Computed values

crystal  space group  case  method  remark  result  lab value
C1 N1 Nb1 Ta1  No. 123  +2.4% biaxial strain in (100), no Poisson relaxation  WC  -  DOS within ~0.2 eV of E_F 0.423 states/eV per atom; mean Fermi speed 8.026 10⁵ m/s  -
S2 Se2 V1 W1  No. 156  -  PBE  -  DOS within ~0.2 eV of E_F 0.213 states/eV per atom; spin polarization near E_F -51.38 %; largest single-site spin moment (m_max) 0.884 Bohr magnetons  -
S1 Se5 Ti1 Zr2  No. 8  at p = 4 GPa  LDA  doubtful  DOS within ~0.2 eV of E_F 0.167 states/eV per atom  -
Ag4 Ba1 P1 Sb1  No. 160  -  revPBE  doubtful: the average over energy may be far from the value at the Fermi level itself, and can even change the other way  DOS within ~0.2 eV of E_F 0.163 states/eV per atom  -
Sb1 Sm1 Te1  No. 129  +2.25% shear, axes [110] and [001]  PBEsol  -  DOS within ~0.2 eV of E_F 3.118 states/eV per atom; spin polarization near E_F 84.85 %; largest single-site spin moment (m_max) 5.313 Bohr magnetons; strain energy 0.664 meV/atom; shear stress 0.352 GPa  -
Sn3C2Ge  Imm2  -  PBE+D3(BJ)  -  DOS within ~0.2 eV of E_F 0.097 states/eV per atom  -
Fe1 Sb1 Te4  No. 10  -  PBE  -  DOS within ~0.2 eV of E_F 0.564 states/eV per atom  -
Hf1 Sn1 Te6 Zr1  No. 156  -  LDA  -  DOS within ~0.2 eV of E_F 0.318 states/eV per atom  -
Al3 Cu2 Rh1  No. 42  at p = 5 GPa  PBEsol  -  DOS within ~0.2 eV of E_F 0.355 states/eV per atom  -
Ga4 Na1  No. 139  +0.5% axial strain in the [001] direction  PBEsol  -  DOS within ~0.2 eV of E_F 0.207 states/eV per atom; strain energy 0.203 meV/atom; σ (uniaxial, tension positive) 0.553 GPa  -
Re1 Se4 W1  No. 187  -  r2SCAN  -  DOS within ~0.2 eV of E_F 0.553 states/eV per atom  -
Ba1 P2 Ru2  No. 139  using the BaRu2As2 cell parameters  revPBE  -  DOS within ~0.2 eV of E_F 0.347 states/eV per atom  -
CsCl-type ScCd  -  -  PBEsol+SOC  -  DOS within ~0.2 eV of E_F 1.055 states/eV per atom; mean Fermi speed 3.258 10⁵ m/s  -
C1 Si1 Sn1 Ta1  No. 25  at p = 5 GPa  PBE  -  DOS within ~0.2 eV of E_F 0.527 states/eV per atom  -
alpha-Co  No. 194  at p = 15 GPa  PBEsol  -  DOS within ~0.2 eV of E_F 0.824 states/eV per atom; spin polarization near E_F -53.86 %; largest single-site spin moment (m_max) 1.589 Bohr magnetons  Co (P63/mmc) at ambient pressure: ordered moment = 1.71 μB (powder, for Co)
CaCu5-type LaCo5  -  -  PBEsol  -  DOS within ~0.2 eV of E_F 1.669 states/eV per atom; spin polarization near E_F -80.34 %; largest single-site spin moment (m_max) 1.542 Bohr magnetons  ordered moment = 1.6 μB (for Co, 293 K, time-of-flight neutron powder diffraction)
Bi1 Mn1  No. 194  +1.2% isotropic strain within the (0001) plane  rVV10  -  DOS within ~0.2 eV of E_F 0.474 states/eV per atom; mean Fermi speed 5.415 10⁵ m/s; spin polarization near E_F 5.95 %; largest single-site spin moment (m_max) 3.484 Bohr magnetons; average in-plane stress (tensile positive) 1.094 GPa  Bi1 Mn1 (P63/mmc): ordered moment = 3.9 μB (for Mn, at 5 K, by neutron diffraction, on a single crystal)
As1 Cl1 Cu1 Sc1  No. 160  -  vdW-DF  -  DOS within ~0.2 eV of E_F 0.932 states/eV per atom; mean Fermi speed 2.278 10⁵ m/s; largest single-site spin moment (m_max) 0.001 Bohr magnetons  -
cubic PbVO3  No. 221  -  r²SCAN+rVV10  -  DOS within ~0.2 eV of E_F 0.290 states/eV per atom; spin polarization near E_F 99.48 %  -
Fe1 Pt3  No. 166  -  WC  -  DOS within ~0.2 eV of E_F 0.995 states/eV per atom; mean Fermi speed 4.421 10⁵ m/s; spin polarization near E_F 3.09 %; largest single-site spin moment (m_max) 2.877 Bohr magnetons  Fe1 Pt3 (Pm-3m): ordered moment = 3.3 μB (for Fe)
B2 Co3 Ni1  No. 42  +1.5% axial strain in the [010] direction  PBEsol  -  DOS within ~0.2 eV of E_F 1.187 states/eV per atom; spin polarization near E_F -51.00 %; largest single-site spin moment (m_max) 0.877 Bohr magnetons  -
Ga4 O1  No. 215  -  LDA  -  DOS within ~0.2 eV of E_F 0.576 states/eV per atom  -
SnCdTe2  R-3m  at 3 GPa  PBEsol  -  DOS within ~0.2 eV of E_F 0.288 states/eV per atom; mean Fermi speed 7.154 10⁵ m/s  -
Ag1 Li3  No. 225  +2.4% biaxial strain in (001), no Poisson relaxation  BLYP  -  DOS within ~0.2 eV of E_F 0.376 states/eV per atom; mean Fermi speed 7.627 10⁵ m/s; strain energy 3.038 meV/atom; average in-plane stress (tensile positive) 1.218 GPa  -